First-principles data

We ran rev-vdW-DF2 on the Mo(PF3)* ⟶ Mo* + PF3* dissociation on the Si-terminated (112) facet of MoSi2 (tetragonal phase) (remark: this method missed its lab check) and found that its activation barrier relative to the adsorbed reactant is 1.36 eV.
When a (1 0 0) slab of elemental rhodium (Fm-3m) (slab thickness 17.1 Å, relaxed 1×1 surface cell, interlayer spacing at the cut 1.90 Å) is calculated with DFT-r2SCAN, the electron work function is 5.10 eV. In experiments on it, the work function is 5.3 eV (single crystal, (100) face, recommended value from a review of measurements).
We ran r²SCAN+rVV10 on the reaction O-H* + Ru(cymene)(chd) → O-Ru(cymene)(chd·H)* (Ru(cymene)(chd) = (1,3-cyclohexadiene)(p-cymene)ruthenium) on methylated amorphous SiO2 (a model of SiOCH), with 2.8 Si-CH3 and 1.4 OH per nm² (1.45 nm² cell) (remark: not checked against measurements; one patch of a glass that a learned potential made; the slab may have a lower form) and found that its energy change of reaction from isolated reactants to adsorbed products is -0.70 eV.
We ran HSE06-D3(BJ)//r²SCAN+rVV10 on the etch step (*C)3SiH + HCl(g) → (*C)3SiCl + H2(g) (HCl replacing H) on 4H-SiC(0001) surface with each topmost Si atom terminated by one H atom (0.98 nm² supercell) (remark: not checked against measurements; on the hexagonally stacked one of this polytype's two terraces) and found that its E_ads of the reactant (negative if bound) is -0.17 eV, its ΔE_rxn with reactants and products at infinite separation is -0.96 eV, its adsorbed product complex energy with respect to the isolated reactants is -1.01 eV and its desorption energy E_des of the volatile product is 0.05 eV.
We ran ωB97X-D3(BJ) on the transition state of the gas-phase reaction Hf(CH3O)3Cp + C6H5OH → Hf(OC6H5)(CH3O)2Cp + CH3OH (singlet path; second reactant: a molecular model of a phenolic hydroxyl; surface modeled: an oxidised carbon mask, or a resist) and found that its imaginary frequency ν‡ (absolute value) is 696 cm-1 and its Σq_Hirshfeld (atoms of reactant 1) is 0.07 e.
We ran r²SCAN+rVV10 on the etch step (*Ge)2GeF2 + HCl(g) → (*Ge)GeClF2 + *GeH (HCl breaking the Ge-Ge back bond; once the site has reacted with 1 HF) on Ge(100)-(2×1), with one H on each dimer atom (1.28 nm² cell) and found that its change in outward dipole moment per cell from the initial surface to the transition state is -0.08 e Å, its Hirshfeld atomic charge q(Cl) of the reacting atom at the TS is -0.04 e, its Hirshfeld atomic charge q(H) of the reacting atom at the TS is 0.01 e and its dipole change Δμ per cell along the outward surface normal (adsorbed-product state minus starting surface) is -0.06 e Å.
When the tetragonal (P42/nmc) phase of ZrO2 doped with Zn on 6.25% of cation sites, with 3.12% of the O sites vacant for charge compensation (no applied stress, one SQS realization with cell contents Zr30Zn2O62) is calculated with DFT (LDA) (remark: not checked against measurements), the ε_∞ (mean) is 5.47.
We ran r²SCAN on rescaled RPBE geometries on the B–vacancy complex in cobalt metal (P6_3/mmc) (ferromagnetic phase, vacancy content at equilibrium, exposed to 1 bar of B2H6 and 1 bar of H2, barring compound precipitation) (remark: not checked against measurements; this functional tends to overestimate metals' moments) and found that its base-10 logarithm of the solid solubility of boron at 100 °C in atoms per matrix atom is -4.4.
When HfI4 adsorbed on a full inhibitor layer of butanal (bound by butanal → C4H7O* + ½ H2; 3.8 per nm²) on Ru(0001) (clean surface) (1.57 nm² surface unit cell) is calculated with optB88-vdW//r²SCAN+rVV10 (remark: not checked against measurements; it binds more strongly between the inhibitors), the molecular E_ads, negative for exothermic adsorption is -0.75 eV.
We ran LDA + Kubo-Greenwood on PBEsol geometries on Rh65Al35 in amorphous form (liquid-quenched, without atomic vibrations) (remark: the same calculation in r2SCAN missed its lab check on glasses; a learned potential made the glass) and found that its residual dc resistivity is 134 μΩ-cm.
We ran transition-state theory on r²SCAN+rVV10 on tetrakis(dimethylamido)hafnium adsorbed on a full inhibitor layer of butanethiol (bound by BuSH → C4H9S* + ½ H2; 6.1 per nm²) on Cu(111) (clean surface) (1.48 nm² supercell, gas pressure 10 Pa) (remark: not checked against measurements; with estimated vibrations) and found that its lg θ_eq for molecular adsorption at 250 °C, with no reactions considered is -11.5.
We ran HSE06 on r²SCAN+rVV10 geometries on polar o-Hf0.5Zr0.5O2 co-doped on the cation sublattice with Ca (6.25%) and W (6.25%) (σ = 0, Hf14Zr14Ca2W2O64 SQS (one configuration), lowest path found for P reversal of 32 f.u., no constraint on the path) and found that its calculated electronic band gap (at the transition state) is 4.25 eV.